According to PBE0@PBE, MgZnO2 (space group P3m1) (+2% biaxial strain in the (0001) plane, other dimensions held) has a theoretical energy gap of 4.0 eV. Experimentally, MgZnO2 (alloy, P63mc) has a band gap of 4.5 eV (film).
At the r²SCAN level, CSi (space group P3m1) shows a theoretical energy gap of 2.1 eV. Experimentally, CSi (4H, P63mc) has a band gap of 3.29 eV.
At the B3PW91 level, MoS₄W (space group P6̄m2) (-3% biaxial strain parallel to (0001)) shows a theoretical energy gap of 1.9 eV. In the lab, unstrained MoS4W (alloy, P63/mmc) shows a band gap of 1.4 eV (photoluminescence at ambient conditions).
According to HSE06@PBE, double perovskite MgO₆Pb₂Te (space group Fm3̄m) (-0.5% biaxial strain parallel to (001)) has a theoretical energy gap of 3.9 eV.
According to PBEsol+U, orthorhombic BaO₃Ti (+3% [010] uniaxial strain) has a theoretical energy gap of 2.6 eV. Measurements on unstrained BaO3Ti (perovskite, P4mm) find a band gap of 3.22 eV.
According to GGA-PBEsol, SnClF (space group P63/mmc) has a theoretical energy gap of 2.1 eV.
According to LDA, RbAgF3 (space group Pm-3m) (+0.5% uniaxial strain along [111]) has a theoretical energy gap of 0.0 eV.
At the GW (G₀W₀@PBE) level, SeSr (space group Fm3̄m) (sheared by +2.4% between the [001] and [110] axes) shows a theoretical energy gap of 3.3 eV. Experiment gives unstrained SeSr (NaCl type, Fm-3m) a band gap of 3.81 eV (single crystal, 2 K, indirect, X conduction band to Γ valence band).